Calculated properties

RuLa3Ge3 [C2/m] by r²SCAN => ρ 7.07 g/cc, energy relative to the most stable decomposition products 55 meV atom⁻¹, cohesive energy per atom 5.08 eV per atom, N(EF) 0.45 per eV per atom
(1 1 4) Zn2CdMgO4 surface [I-42m] by r²SCAN => surface energy σ 1.40 J/m2
LaTaON2 [Fmmm] by r2SCAN+rVV10 => atomic volume 13.0 Å3/atom
Fe6Ge5 [C2/m] by r²SCAN => largest atomic magnetic moment 2.51 μ_B, magnetization 1.02 T, magnitude of the spin polarisation of the Fermi-level density of states 28 %, lowest energy among non-FM spin configurations, referenced to FM 21 meV per magnetic atom
In5P3Te3 [Cm] by r2SCAN+rVV10 => incompressibility 46 GPa
Al8Fe4La [I4/mmm] by r²SCAN => atomic volume 15.3 Å3/atom
(0 1 0) Mg4Cu8Ge4Te15Se surface [Cm] by r²SCAN => surface energy σ 0.42 J/m2
ZnBi8La8Ca7Ba8O48 [C2/m] by r2SCANh => calculated electronic band gap 3.43 eV
Sc8As4Se3 [C2/m] by r²SCAN => atomic volume 21.3 Å3/atom
Ga2MgGeN4 [I-42m] by r²SCAN => G-modulus 101 GPa, Young's modulus E 254 GPa
YZn3P3 [Cmcm], no spin by r²SCAN => atomic volume 19.3 Å3/atom
Pt8Ac3Rb [R3m] by r²SCAN => elongation of the equilibrium crystal shape 1, flatness of the Wulff construction 1.194, Wulff area fraction of the main facet family 25 %, mean specific surface energy of the Wulff polyhedron 0.96 J/m2, energy of formation of a 5 nm nanocrystal -0.748 eV per atom, sphericity Ψ of the equilibrium particle shape 0.96
(0 0 1) HfTm4N5 surface [I4/m] by r²SCAN => work function Φ 1.84 eV
2H-TaTe2 by rev-vdW-DF2 => atomic volume 27.0 Å3/atom; vs measured: TaTe2 (C2/m): volume 26.32 Å³/atom (diffraction)
(1 3 0) TcTi2Si6 surface [C222] by r²SCAN => surface energy σ 1.83 J/m2
Ti2Be3Zn [P63/mmc], (10-10) surface by r²SCAN => surface energy σ 2.26 J/m2
Ga2Zr5C3 [R-3m] by GGA-PBEsol => calculated electronic band gap 0.00 eV
Rb2SiAs2 [Ibam] by the study of doping limits (r2SCAN, against HSE06's band edges) => n-type Fermi-level limit below EC -0.10 eV, p-type pinning level E_pin − E_VBM -1.09 eV
Mo3CoB3 [Cmcm] by r²SCAN => elongation of the equilibrium crystal shape 1.01, flatness of the Wulff construction 1.01, Wulff area fraction of the main facet family 26 %, mean specific surface energy of the Wulff polyhedron 3.272 J/m2, energy of formation of a 5 nm nanocrystal -0.221 eV per atom, sphericity Ψ of the equilibrium particle shape 0.95
GaCo3Fe2 [P-3m1] by r²SCAN => spin polarization of the current (negative for minority spin) 99 %, minimum plasma energy ħω_p over all directions 4.52 eV, largest plasma energy ħω_p along any direction 5.68 eV, resistivity–mean free path product 15.4 10⁻¹⁶ Ω m², minimum ρλ over the transport axes 13.8 10⁻¹⁶ Ω m², highest ρλ among the transport axes 20.4 10⁻¹⁶ Ω m²
(0 1 1) GaAg5Pd6 surface [Immm] by r²SCAN => work function Φ 4.40 eV
Cu16Mg8Sn7MoTe32 [I-42m] by r2SCAN+rVV10 => incompressibility 51 GPa
Lu3GeSe2 [Immm] by r2SCAN+rVV10 => G-modulus 58 GPa, Young's modulus E 141 GPa
zinc-blende CdSe by r²SCAN => high-frequency dielectric constant ε∞ (r2SCAN) 6.53; vs measured: CdSe (P63mc): electronic permittivity 6.1